rocksalt CaO [Fm-3m] by GLLB-SC => calculated smallest direct gap 7.626 eV [measured: smallest direct gap 6.88 eV (NaCl structure, 2 K, at X)]
RbCs2I3 [I4/mmm], uniaxial strain ∥ [001]: -1.5% by WC => calculated smallest direct gap 3.910 eV
Al3GaPSbAs2 [Amm2], biaxial ε∥ = +1.2%, (001) plane by r²SCAN+D4 => calculated smallest direct gap 1.037 eV
Al2InBN4 [P3m1] by B3LYP => calculated smallest direct gap 2.826 eV
YNa2Te2F [Cmmm] by GGA-PBEsol => calculated smallest direct gap 1.187 eV
3C-SiC, (110)-plane biaxial strain: +3%, cell clamped out of plane by PBEsol0 => calculated smallest direct gap 6.055 eV [measured: unstrained SiC (3C, F-43m): smallest direct gap 5.8 eV (X5v-X1c critical point transition, assigned with band calculation, reflectivity)]
ScBiO3 [R3c], at the lattice parameters of BiFeO3 by HSEsol => calculated smallest direct gap 4.056 eV
Y2GeSnO7 [Cm] by HSE06@PBE => calculated smallest direct gap 5.067 eV
Ga3InSe3S [P3m1], (0001)-plane biaxial strain: +2.25%, cell clamped out of plane by PBE0@PBE => calculated smallest direct gap 1.567 eV
Al2ScB5N8 [Cm] by PBE0 => calculated smallest direct gap 4.795 eV
B1 KF, +1.5% [111] uniaxial strain, lateral dimensions fixed by r²SCAN => calculated smallest direct gap 6.825 eV [measured: unstrained KF (NaCl structure, Fm-3m): band gap 11.0 eV (approximate value)]
ZnNa2Si2O6 [Fdd2], uniaxial strain ∥ [010]: +2.25% by GGA-PBE => calculated smallest direct gap 3.839 eV
Bi2S3, two-dimensional structure, at the lattice parameters of Bi2Se3 by HSE06@PBE => calculated smallest direct gap 1.983 eV
tetragonal BaTiO3 [P4mm] by GGA-PBE => calculated smallest direct gap 2.343 eV [measured: smallest direct gap 3.05 eV (tetragonal, single crystal, 298 K, from k^2 extrapolation, optical absorption edge)]
cubic ZrBaO3, biaxial ε∥ = -2%, (111) plane by GW (G0W0@PBEsol) => calculated smallest direct gap 4.808 eV [measured: unstrained ZrBaO3 (cubic perovskite, Pm-3m): smallest direct gap 4.89 eV (UV-visible transmittance)]
MgCdHgSe3 [P3m1] by r²SCAN+rVV10 => calculated smallest direct gap 0.633 eV
PbLi2GeS4 [I-4] by PBE+D3 => calculated smallest direct gap 1.742 eV
rhombohedral Al4C3 [R-3m], +2.4% uniaxial strain along [1-100] by HSEsol => calculated smallest direct gap 2.753 eV
TiO2 [P42/mnm], on the lattice of GeO2 by GW (G0W0@PBE) => calculated smallest direct gap 3.482 eV [measured: unstrained TiO2 (rutile, P42/mnm): smallest direct gap 3.2 eV]
SnSi2C3 [I-4m2], +2.4% biaxial strain in the (001) plane by LDA => calculated smallest direct gap 1.875 eV
TaScSr2O6 [C2/c], biaxial ε∥ = +1%, (001) plane by GGA-PBEsol => calculated smallest direct gap 3.465 eV
SnCs2BrClI4 [I4mm], biaxial ε∥ = +3%, (001) plane by HSE03 => calculated smallest direct gap 1.367 eV
Zn4Hg3MgS8 [Pm], uniaxial strain ∥ [100]: +1.5% by LDA => calculated smallest direct gap 0.495 eV
Al4TeSeS2 [P3m1] by HSE06@PBE => calculated smallest direct gap 1.848 eV
SiCO4 [P2] by WC => calculated smallest direct gap 6.532 eV
ordered PbSe0.5Te0.5 [P3m1] by vdW-DF-C09 => calculated smallest direct gap 0.829 eV [measured: PbSe0.5Te0.5 (alloy, Fm-3m): band gap 0.3 eV (300 K, optical gap)]
β-HgS [F-43m] by HSE03 => calculated smallest direct gap 0.200 eV [measured: HgS (F-43m): optical gap 0.54 eV (film, absorption edge from transmission and reflection)]
Sn4Ge2Se3Te3 [P3m1] by r²SCAN+rVV10 (remark: doubtful: the gap is so narrow that the bands may be crossed or inverted) => calculated smallest direct gap 0.217 eV
ScInN2 [P4/mmm] by GW (G0W0@PBE) => calculated smallest direct gap 1.046 eV
BiBr3, two-dimensional structure by HSE06@PBE => calculated smallest direct gap 3.957 eV
rock-salt RbH [Fm-3m] by GGA-PBE => calculated smallest direct gap 2.884 eV [measured: band gap 4.91 eV (powder, optical transmission)]
ordered Sc0.5Al0.5N [P3m1] by rSCAN => calculated smallest direct gap 3.561 eV